DFT results

When tetragonal U3Si (I4/mcm) is calculated with r2SCAN, the V/N is 19.0 Å³/atom. Measurements on it find a volume of 19.77 Å³/atom (diffraction).